{"compound": "A15 triniobium tin", "space_group": "Pm-3n", "method": "optB88-vdW", "elastic constant C33 [GPa]": 219, "elastic constant C44 [GPa]": 21.9, "elastic constant C66 [GPa]": 21.9, "lab value": "C44 39.6 GPa (single crystal, 300 K, 24.5 at.% Sn, ultrasonic)"}
{"compound": "inverse spinel ferroferric oxide", "method": "vdW-DF2", "elastic constant C33 [GPa]": 209, "elastic constant C44 [GPa]": 59.4, "elastic constant C66 [GPa]": 59.4, "lab value": "C44 98.7 GPa (magnetite, spinel, single crystal, 298 K)"}
{"compound": "B2 MgY", "space_group": "Pm-3m", "method": "HSEsol", "elastic constant C33 [GPa]": 61.1, "elastic constant C44 [GPa]": 45.5, "elastic constant C66 [GPa]": 45.5, "lab value": "C44 39 GPa"}
{"compound": "zincochromite (zinc chromite)", "method": "revTPSS", "elastic constant C33 [GPa]": 256, "elastic constant C44 [GPa]": 71.1, "elastic constant C66 [GPa]": 71.1}
{"compound": "bcc Fe", "space_group": "Im-3m", "method": "r²SCAN+D4", "elastic constant C33 [GPa]": 230, "elastic constant C44 [GPa]": 101, "elastic constant C66 [GPa]": 101, "lab value": "C44 118 GPa (single crystal, 300 K)"}
{"compound": "PrRu4P12", "space_group": "Im-3", "method": "r²SCANh", "elastic constant C33 [GPa]": 329, "elastic constant C44 [GPa]": 119, "elastic constant C66 [GPa]": 119}
{"compound": "B2 cobalt aluminide", "space_group": "Pm-3m", "method": "PBE0", "elastic constant C33 [GPa]": 266, "elastic constant C44 [GPa]": 147, "elastic constant C66 [GPa]": 147}
{"compound": "marcasite-type FeSe2", "space_group": "Pnnm", "method": "vdW-DF3-opt2", "elastic constant C33 [GPa]": 244, "elastic constant C44 [GPa]": 72.3, "elastic constant C66 [GPa]": 120}
{"compound": "zircon erbium orthovanadate", "method": "r²SCANh", "elastic constant C33 [GPa]": 346, "elastic constant C44 [GPa]": 53.0, "elastic constant C66 [GPa]": 21.3, "lab value": "C33 313 GPa (Brillouin scattering), C44 50.1 GPa (Brillouin scattering), C66 17.7 GPa (Brillouin scattering)"}
{"compound": "GdVO4", "space_group": "I41/amd", "method": "hybrid DFT (HSE06)", "elastic constant C33 [GPa]": 317, "elastic constant C44 [GPa]": 46.9, "elastic constant C66 [GPa]": 15.5}
{"compound": "WB4", "space_group": "P63/mmc", "method": "DFT (LDA)", "elastic constant C33 [GPa]": 1036, "elastic constant C44 [GPa]": 178, "elastic constant C66 [GPa]": 227}
{"compound": "rock salt strontia", "method": "r²SCAN0", "elastic constant C33 [GPa]": 191, "elastic constant C44 [GPa]": 57.6, "elastic constant C66 [GPa]": 57.6, "lab value": "C44 56 GPa (NaCl type, single crystal, 298 K, adiabatic)"}
{"compound": "aluminium oxyhydroxide", "space_group": "Pmn2_1", "method": "BLYP", "elastic constant C33 [GPa]": 226, "elastic constant C44 [GPa]": 103, "elastic constant C66 [GPa]": 105}
{"compound": "Fe7C3", "space_group": "Pnma", "method": "r²SCAN+D3", "elastic constant C33 [GPa]": 416, "elastic constant C44 [GPa]": 103, "elastic constant C66 [GPa]": 72.0}
{"compound": "alpha-Mg3Bi2", "space_group": "P-3m1", "method": "DFT-PBE", "elastic constant C33 [GPa]": 66.4, "elastic constant C44 [GPa]": 12.4, "elastic constant C66 [GPa]": 14.0}
{"compound": "CsCl-type AgLa", "space_group": "Pm-3m", "method": "PBE0", "elastic constant C33 [GPa]": 84.5, "elastic constant C44 [GPa]": 25.0, "elastic constant C66 [GPa]": 25.0, "lab value": "C44 20.9 GPa (270 K, elastic constant measurement)"}